First-principles data

PBE gives SnSi3Ge4 (space group P3m1) (remark: doubtful) an average DOS within approximately ±0.2 eV of the Fermi level of 0.033 states/eV per atom. SevenNet-0 (machine-learned potential) predicts that a nanosheet of MnGaAlSe4 has a formation energy per atom of -0.54 eV atom⁻¹. PBE predicts that Ru2GeSi (space group P4/mmm) has a formation energy per atom of -0.40 eV atom⁻¹. PW91 predicts that Sn2SSe (space group P4/mmm) has an incompressibility of 52 GPa. PET-OMat-S (machine-learned potential) predicts that TiTaWAl9 (space group Fmm2) has a V/N of 15.6 Å³ per atom. PET-OMAD-S (machine-learned potential) gives Y2Al2GeSi (space group C2/m) (-1.5% (100) biaxial strain) a V/N of 19.0 Å³ per atom. PBEsol predicts that MgZn2CdO4 (space group Pm) has a length of lattice vector a of 5.356 Å, a b of 3.315 Å, a cell parameter along the c axis of 5.798 Å, a crystal density of 5.346 g/cm³, an avg. NN distance r_NN of 1.992 Å and a β angle of the conventional unit cell of 90.64 deg. r2SCAN predicts that a sheet of VS2 has a work function of 5.60 eV. PBEsol gives YB6 (space group Pm-3m) a V/N of 9.7 Å³ per atom. PBE gives HfZrTiSiO8 (space group I-4m2) (+2% biaxial strain in (110), no Poisson relaxation) a theoretical electronic band gap of 3.46 eV. PBEsol gives MnRhCd2 (space group Fm-3m) a V/N of 16.1 Å³ per atom. PBE predicts that Sn3SiGe4 (space group Cm) (+1% biaxial strain in the (001) plane, other dimensions held) has a total energy per atom referenced to zero strain of 1.792 meV/atom and a ⟨σ_∥⟩ (tension positive) of 1.118 GPa. r2SCAN+D3(BJ) gives Hf2ZrS5Se (space group P3m1) an electron band mass of 0.71 m₀. PBE0@PBE predicts that Sn3S2Se4 (space group C2/m) (+0.5% (100) biaxial strain) has a theoretical electronic band gap of 1.88 eV. PBEsol gives Ge2SiN4 (space group Cc) (-1% [010] uniaxial strain) a static dielectric constant κ of 11.2. PBE gives ZrSnS4 (space group P-4m2) (remark: doubtful) an average DOS within approximately ±0.2 eV of the Fermi level of 0.108 states/eV per atom. vdW-DF2 predicts that K2FeO3 (space group Cmcm) has a largest local spin magnetic moment μ_spin of 2.756 Bohr magnetons. PBEsol predicts that TiTaAl6 (space group Cmmm) (-2% (001) biaxial strain) has a length of lattice vector a of 5.293 Å, a b of 8.378 Å, a cell parameter along the c axis of 5.432 Å, a crystal density of 5.387 g/cm³, an avg. NN distance r_NN of 2.647 Å and a minimum first-shell distance around Ti of 2.647 Å. PBEsol gives PdNiSn2 (space group Pmc21) (-3% [010] uniaxial strain) an average DOS within approximately ±0.2 eV of the Fermi level of 0.297 states/eV per atom and a σ (uniaxial, tension positive) of -1.102 GPa. PET-MAD-S 1.6 (machine-learned potential) predicts that KBaF3 (space group Pm-3m) (remark: without LO-TO splitting) has an ω_max(Γ) of 484 cm⁻¹. PET-MAD-S 1.6+D3(BJ) (machine-learned potential) gives In7NP6 (space group Imm2) a V/N of 23.7 Å³ per atom. PBE predicts that Pb2STe (space group Pmm2) (-1.5% biaxial strain in the (100) plane) has an electron band mass of 0.20 m₀. vdW-DF-cx gives KSrHfBiO6 (space group F-43m) (+1.5% biaxial strain in (111), no Poisson relaxation) a theoretical smallest valence-to-conduction band gap at the same k-point of 0.751 eV. r2SCAN predicts that rhombohedral AlF3 (remark: without LO-TO splitting) has an ω_max(Γ) of 700 cm⁻¹. PBE predicts that Cu2CdTiTe4 (space group I-42m) (-1% [110] uniaxial strain) has a ⟨ε_⊥⟩ of 0.352 %. PBE predicts that SnSi2 (space group I4/mmm) has an average DOS within approximately ±0.2 eV of the Fermi level of 0.491 states/eV per atom, an average band velocity magnitude at E_F of 11.63 10⁵ m/s and an energy relative to the P3m1 phase of 239.6 meV/atom. HSE06@PBE predicts that Sr2PtSeO6 (space group C2/m) has a theoretical electronic band gap of 3.65 eV. PBE gives CuBr-V a V/N of 21.2 Å³ per atom. Experiment gives CuBr (F-43m) a volume of 23.03 Å³/atom (diffraction). PBE predicts that rock-salt ZrN (-0.75% (001) biaxial strain) (remark: without LO-TO splitting) has an ω_max(Γ) of 497 cm⁻¹. PBE+D3(BJ) predicts that Zn8S5Se3 (space group P3m1) has an electron band mass of 0.15 m₀. PBEsol predicts that GaP has an incompressibility of 85 GPa. Experimentally, it has a bulk modulus of 87.4 GPa (zincblende, EXAFS). PET-OMAD-S (machine-learned potential) predicts that Pt3In2 (space group P63/mmc) (-2.25% [0001] uniaxial strain) has a V/N of 18.3 Å³ per atom.